First-principles data

Q: What does r2SCAN meta-GGA give for MnFe₁₄Al (No. 65)?
A: The largest atomic moment is 3.13 μB, the magnetisation is 2.40 T, the size of the spin polarisation at Fermi level is 53 % and the lead of parallel spins over the best other order is 12 meV per magnetic atom.

Q: What does r²SCAN+DMFT at 600 K with no U on the anions give for Ba₃ZrRu₂O₉ (No. 194)?
A: The daylight transmittance of a 10 nm film by DMFT is 82.6 % and the paramagnet's gap in DMFT's optics is 0.0 eV.

Q: What does HSE06 hybrid DFT give for Ca2Al2O5 (Ima2) (temperature: 300)?
A: The lattice thermal conductivity in its best direction at 300 K by the Boltzmann equation in HSE06 is 5.62 W/(m K), the mean lattice thermal conductivity with one isotope of each element at 300 K by the Boltzmann equation in HSE06 is 4.93 W/(m K), the share of the heat-carrying phonons' scattering that is by four-phonon collisions at 300 K by the Boltzmann equation in HSE06 is 14.6 %, the free path beyond which half of the heat is carried at 300 K by the Boltzmann equation in HSE06 is 27.4 nm, the lattice thermal conductivity along a at 300 K by the Boltzmann equation in HSE06 is 4.26 W/(m K) and the lattice thermal conductivity along b at 300 K by the Boltzmann equation in HSE06 is 4.89 W/(m K).

Q: What does a fit to the RPA's screening (on r²SCAN's bands) give for Mg₂CdZn₂Te₅ (No. 5)?
A: The inverse range of the screening is 1.13 Å⁻¹.

Q: What does r2SCAN meta-GGA give for an InAlSeS₂(010) slab (No. 36)?
A: The surface energy is 0.03 J/m2.

Q: What does r²SCAN+rVV10 give for La₂BiTe (No. 141)?
A: The bulk modulus is 57 GPa.

Task: estimate the r²SCAN+U result for MgFeVMo₃O₁₄ (No. 4).
Answer: free path beyond which half of the heat is carried at 300 K by the Boltzmann equation in r2SCAN+U 10.0 nm, share of the heat-carrying phonons' scattering that is by four-phonon collisions at 300 K by the Boltzmann equation in r2SCAN+U 33.4 % and share of the lattice thermal conductivity in r2SCAN+U at 300 K that is left in grains of 50 nm 86.6 %

In the lab, ZnTe (P63mc) shows a volume of 27.59 Å³/atom (diffraction).
Task: estimate the HSEsol result for wurtzite ZnTe (P63mc).
Answer: volume 28.0 Å³/atom